At the r2SCAN meta-GGA level, Mg$_2$GeO$_4$ [Fd$\bar{3}$m, No. 227] (under uniaxial strain of +1.2% in the [001] direction) (remark: without LO-TO splitting) shows a top optical phonon of 764 cm⁻¹. Experiment gives unstrained Mg2GeO4 (Fd-3m) a highest zone-centre phonon of 777 cm⁻¹ (powder, Raman). At the r2SCAN+D3(BJ) level, Sc$_3$AsS$_2$Se$_4$ [Cm, No. 8] shows a volume of 23 Å³ per atom. At the r2SCAN-L level, ReB2-type RuB$_2$ (under uniaxial strain of +1% in the [0001] direction) shows a volume of 9 Å³ per atom. When unstrained RuB2 (Pmmn) is measured, the volume is 8.97 Å³/atom (diffraction). According to DFT-LDA, rocksalt CaO [Fm$\bar{3}$m, No. 225] (-1.6% isotropic strain within the (111) plane) has an energy relative to the unstrained cell of 5.757 meV/atom and a mean in-plane stress, positive in tension of -4.415 GPa. At the DFT (PBEsol) level, ScLaLi$_2$Te$_4$ [P2/m, No. 10] (cell parameters taken from Li$_2$LaYTe$_4$) shows a computed band gap of 0.8 eV. At the LDA (VWN) level, AlSiTe3 [C2/m] (+1.5% biaxial strain in the (001) plane) shows a computed band gap of 1.0 eV. At the HSE06 hybrid DFT level, Pd$_3$K$_2$Te$_4$ [Fmmm, No. 69] shows a computed band gap of 0.8 eV. According to r2SCAN meta-GGA, Al$_3$Ir$_4$Mo [P4/mmm, No. 123] has a lowest optical phonon at the zone centre (negative if imaginary) of 68.70 cm⁻¹.